Computed values

DFT (LDA) run on IrPdGeSi [Pm] finished: density of electronic states g(E) within roughly 0.2 eV on either side of the Fermi level = 0.192 states/eV per atom
DFT-r2SCAN run on TiRu2Al [Fm-3m], at the lattice parameters of TiNi2Al finished: density of electronic states g(E) within roughly 0.2 eV on either side of the Fermi level = 0.782 states/eV per atom, average band velocity magnitude at E_F = 3.786 10⁵ m/s, VRH shear modulus G = 136.4 GPa, isotropic Young's modulus in the Voigt–Reuss–Hill (VRH) scheme = 362.5 GPa, elastic stiffness c11 = 533.0 GPa, elastic stiffness c12 = 263.9 GPa
DFT-PBEsol run on TiCu3O4 [P2/m], at 1.5 GPa finished: density of electronic states g(E) within roughly 0.2 eV on either side of the Fermi level = 0.208 states/eV per atom, spin polarisation near the Fermi level = -38.45 %, largest local magnetic moment (spin contribution) = 0.501 μ_B
DFT-PBE run on rock-salt indium(III) arsenide [Fm-3m] finished: density of electronic states g(E) within roughly 0.2 eV on either side of the Fermi level = 0.606 states/eV per atom, average band velocity magnitude at E_F = 8.044 10⁵ m/s
DFT (LDA) run on Ba2CuWO6 [Fm-3m], [110], [001] shear strain component = +2.4% finished: density of electronic states g(E) within roughly 0.2 eV on either side of the Fermi level = 0.393 states/eV per atom, largest local magnetic moment (spin contribution) = 0.000 μ_B
DFT-PBEsol run on Nb [Im-3m] finished: density of electronic states g(E) within roughly 0.2 eV on either side of the Fermi level = 1.489 states/eV per atom, average band velocity magnitude at E_F = 5.702 10⁵ m/s, direction-averaged ω_p = 9.430 eV, orientationally averaged ρλ figure of merit = 3.827 10⁻¹⁶ Ω m²; vs experiment: plasma energy 7.91 eV (from infrared Drude fit, optical), product of resistivity and mean free path 3.72 10⁻¹⁶ Ω m² (the material constant of Mayadas et al.)
DFT-PBEsol run on face-centered cubic lithium metal finished: density of electronic states g(E) within roughly 0.2 eV on either side of the Fermi level = 0.497 states/eV per atom, average band velocity magnitude at E_F = 7.951 10⁵ m/s
WC run on Zr2CrB2 [P4/mbm], spin-polarized, FM finished: density of electronic states g(E) within roughly 0.2 eV on either side of the Fermi level = 0.730 states/eV per atom, spin polarisation near the Fermi level = -45.06 %, largest local magnetic moment (spin contribution) = 0.876 μ_B
DFT (LDA) run on TaSn2Se6 [P-3m1], +3% biaxial strain parallel to (0001) finished: density of electronic states g(E) within roughly 0.2 eV on either side of the Fermi level = 0.312 states/eV per atom
DFT-PBEsol run on Ni2AuSn [Cmcm], -1.2% uniaxial strain along [100] finished: density of electronic states g(E) within roughly 0.2 eV on either side of the Fermi level = 0.531 states/eV per atom, E(ε) − E(0) = 0.353 meV per atom, uniaxial stress (+ tensile, − compressive) = -0.363 GPa
DFT-PBE run on TaWCSi [C2/m] finished: density of electronic states g(E) within roughly 0.2 eV on either side of the Fermi level = 0.401 states/eV per atom
DFT-PBEsol run on Mn6InGaN2 [P4/mmm], -1.5% biaxial strain parallel to (001) finished: density of electronic states g(E) within roughly 0.2 eV on either side of the Fermi level = 0.765 states/eV per atom, spin polarisation near the Fermi level = -33.73 %, largest local magnetic moment (spin contribution) = 2.207 μ_B, E(ε) − E(0) = 7.808 meV per atom, direction-averaged in-plane stress σ_ip (positive for tension) = -8.150 GPa
WC run on platinum finished: density of electronic states g(E) within roughly 0.2 eV on either side of the Fermi level = 1.836 states/eV per atom, average band velocity magnitude at E_F = 4.211 10⁵ m/s, VRH shear modulus G = 67.96 GPa, isotropic Young's modulus in the Voigt–Reuss–Hill (VRH) scheme = 188.4 GPa, elastic stiffness c11 = 341.8 GPa, elastic stiffness c12 = 243.0 GPa; vs experiment: shear modulus 61 GPa (fcc), Young's modulus 170 GPa (fcc, 293 K), C11 346.7 GPa (fcc, 298 K), C12 250.7 GPa (fcc, 298 K)
SCAN run on IrPtAgAl [P4mm] finished: density of electronic states g(E) within roughly 0.2 eV on either side of the Fermi level = 0.624 states/eV per atom, average band velocity magnitude at E_F = 4.957 10⁵ m/s
DFT (LDA) run on ordered AlAs0.5Sb0.5 [P4/mmm] finished: density of electronic states g(E) within roughly 0.2 eV on either side of the Fermi level = 0.527 states/eV per atom
DFT-r2SCAN run on VMo2GeSi5 [Cm] finished: density of electronic states g(E) within roughly 0.2 eV on either side of the Fermi level = 0.324 states/eV per atom